First-principles data

Within rev-vdW-DF2, MnSiCl₆ (R3) is found to have a mass per unit volume of 2.699 g/cm³, an avg. NN distance rNN of 2.270 Å, a unit-cell parameter a of 6.093 Å, a lattice parameter c of 16.98 Å and a mean distance between the silicon site and the 6 closest atoms of 2.237 Å.
MgInGaO₄ (R3m) was studied in DFT-PBEsol, where its mass per unit volume equals 5.548 g/cm³, its avg. NN distance rNN equals 1.987 Å, its unit-cell parameter a equals 3.344 Å, its lattice parameter c equals 25.30 Å and its mean distance between the magnesium site and the 4 closest atoms equals 1.984 Å.
ordered SnSe₁.₂₅S₀.₇₅ (Cm) (ordering with Cm symmetry, 50% of pairs unlike) was studied in PBE+D3(BJ), where its mass per unit volume equals 5.491 g/cm³, its avg. NN distance rNN equals 2.646 Å, its unit-cell parameter a equals 13.05 Å, its b-axis lattice constant equals 7.542 Å, its lattice parameter c equals 5.935 Å and its conventional-cell β equals 90.23 °.
Mo (Im3̄m) (+0.75% isotropic strain within the (001) plane) was studied in DFT-PBE, where its mass per unit volume equals 10.01 g/cm³, its avg. NN distance rNN equals 2.745 Å, its shortest Mo–neighbor distance in the first coordination shell equals 2.745 Å, its distance from molybdenum to the furthest atom in its first coordination sphere equals 2.745 Å and its lattice strain perpendicular to the (001) planes equals -0.461 %. Experiment gives unstrained Mo (Im-3m) a density of 10220 kg/m³ (>99% pure).
Within DFT-PBEsol, CoNiCuIn (F4̄3m) is found to have a mass per unit volume of 9.587 g/cm³, an avg. NN distance rNN of 2.553 Å, a unit-cell parameter a of 5.897 Å and a mean distance between the indium site and the 8 closest atoms of 2.553 Å.
Within DFT-PBE, Ba₂TiRuO₆ (Fm3̄m) is found to have a mass per unit volume of 6.593 g/cm³, an avg. NN distance rNN of 2.175 Å, a unit-cell parameter a of 8.059 Å and a mean distance between the barium site and the 12 closest atoms of 2.849 Å.
TiTaSi (Pnma) was studied in DFT-PBEsol, where its mass per unit volume equals 8.935 g/cm³, its avg. NN distance rNN equals 2.567 Å, its unit-cell parameter a equals 6.711 Å, its b-axis lattice constant equals 3.420 Å, its lattice parameter c equals 8.319 Å and its mean distance between the titanium site and the 9 closest atoms equals 2.819 Å.
Within DFT-PBEsol, AuCo₂Sn (P6̄m2) is found to have a mass per unit volume of 11.04 g/cm³, an avg. NN distance rNN of 2.454 Å, a unit-cell parameter a of 4.001 Å, a lattice parameter c of 4.704 Å and a mean distance between the cobalt site and the 8 closest atoms of 2.532 Å.
Within DFT-PBEsol, MnB₂ (P6/mmm) (remark: not the ground state) is found to have a mass per unit volume of 5.776 g/cm³, an avg. NN distance rNN of 1.890 Å, a unit-cell parameter a of 2.972 Å, a lattice parameter c of 2.877 Å and a mean distance between the manganese site and the 12 closest atoms of 2.239 Å. In the lab, it shows a density of 5.3 g/cm³ (hexagonal, 298 K) and a = 3.006, c = 3.038 Å (powder, 300 K, X-ray diffraction).
Within DFT-PBEsol, O2-LiCoO2 (P63mc) is found to have a mass per unit volume of 5.098 g/cm³, an avg. NN distance rNN of 1.942 Å, a unit-cell parameter a of 2.801 Å, a lattice parameter c of 9.381 Å and a min. NN distance for Co of 1.906 Å. Measurements on it find a = 2.806, c = 9.52 Å (O2). Measurements on LiCoO2 (layered rhombohedral, R-3m) find a density of 5.05 g/cm³.
Within DFT-r2SCAN, CaCo₂S₄ (Fd3̄m) is found to have a mass per unit volume of 3.682 g/cm³, an avg. NN distance rNN of 2.356 Å, a unit-cell parameter a of 10.11 Å and a mean distance between the sulfur site and the 4 closest atoms of 2.386 Å.
InAl7N8 (Pm) was studied in DFT-PBE, where its mass per unit volume equals 3.837 g/cm³, its avg. NN distance rNN equals 1.911 Å, its unit-cell parameter a equals 5.518 Å, its b-axis lattice constant equals 3.176 Å, its lattice parameter c equals 10.26 Å and its conventional-cell β equals 90.01 °.
GaAlNAs (P3m1) was studied in DFT-PBEsol, where its mass per unit volume equals 4.673 g/cm³, its avg. NN distance rNN equals 2.060 Å, its unit-cell parameter a equals 3.567 Å, its lattice parameter c equals 5.987 Å and its mean distance between the arsenic site and the 4 closest atoms equals 2.374 Å.
Within DFT-PBEsol, Nb₃W₃Co₆Pt (Cm) is found to have a mass per unit volume of 13.28 g/cm³, an avg. NN distance rNN of 2.467 Å, a unit-cell parameter a of 8.378 Å, a b-axis lattice constant of 4.798 Å, a lattice parameter c of 9.034 Å and a conventional-cell β of 108.3 °.
AgCuCoSn (F4̄3m) was studied in DFT-PBEsol, where its mass per unit volume equals 9.866 g/cm³, its avg. NN distance rNN equals 2.672 Å, its unit-cell parameter a equals 6.171 Å and its mean distance between the cobalt site and the 8 closest atoms equals 2.672 Å.
Within DFT-PBEsol, HfMoN₂ (P6̄m2) is found to have a mass per unit volume of 10.16 g/cm³, an avg. NN distance rNN of 2.084 Å, a unit-cell parameter a of 3.610 Å, a lattice parameter c of 4.379 Å and a mean distance between the molybdenum site and the 4 closest atoms of 2.110 Å.
Within DFT-PBEsol, In2Al4PAs5 (Cm) is found to have a mass per unit volume of 4.271 g/cm³, an avg. NN distance rNN of 2.459 Å, a unit-cell parameter a of 15.15 Å, a b-axis lattice constant of 4.080 Å, a lattice parameter c of 9.710 Å and a conventional-cell β of 105.7 °.
Within DFT-r2SCAN, Bi₄O₃S₃ (P2/m) is found to have a mass per unit volume of 7.825 g/cm³, an avg. NN distance rNN of 2.493 Å, a unit-cell parameter a of 6.843 Å, a b-axis lattice constant of 3.701 Å, a lattice parameter c of 8.341 Å and a conventional-cell β of 100.0 °.
Within DFT-PBEsol, Li12TeMoN8 (P-4m2) is found to have a mass per unit volume of 3.192 g/cm³, an avg. NN distance rNN of 1.982 Å, a unit-cell parameter a of 6.685 Å, a lattice parameter c of 4.876 Å and a mean distance between the tellurium site and the 4 closest atoms of 1.952 Å.
Within DFT-PBEsol, NbPt2Te6 (C2/m) is found to have a mass per unit volume of 9.027 g/cm³, an avg. NN distance rNN of 2.709 Å, a unit-cell parameter a of 20.47 Å, a b-axis lattice constant of 3.932 Å, a lattice parameter c of 5.707 Å and a conventional-cell β of 90.16 °.
Within DFT (LDA), Cs₂RbYF₆ (Fm3̄m) is found to have a mass per unit volume of 4.447 g/cm³, an avg. NN distance rNN of 2.413 Å, a unit-cell parameter a of 9.389 Å and a mean distance between the rubidium site and the 6 closest atoms of 2.564 Å. In the lab, Cs2RbYF6 (Fm-3m) shows a = 9.625 Å (diffraction).
Within DFT-PBE, antifluorite Mg₂Ge (Fm3̄m) is found to have a mass per unit volume of 3.051 g/cm³, an avg. NN distance rNN of 2.778 Å, a unit-cell parameter a of 6.414 Å and a mean distance between the germanium site and the 8 closest atoms of 2.778 Å. Experimentally, Mg2Ge (Fm-3m) has a density of 3.08 g/cm³ (antifluorite) and a = 6.38 Å (300 K).
Within DFT-PBE, Al₂Ga₂SiO₈ (C2/m) is found to have a mass per unit volume of 4.370 g/cm³, an avg. NN distance rNN of 1.832 Å, a unit-cell parameter a of 12.14 Å, a b-axis lattice constant of 2.919 Å, a lattice parameter c of 9.273 Å and a conventional-cell β of 126.1 °.
WZrN2 (Pmma) was studied in DFT-r2SCAN, where its mass per unit volume equals 11.32 g/cm³, its avg. NN distance rNN equals 2.220 Å, its unit-cell parameter a equals 5.865 Å, its b-axis lattice constant equals 2.968 Å, its lattice parameter c equals 5.110 Å and its mean distance between the zirconium site and the 6 closest atoms equals 2.292 Å.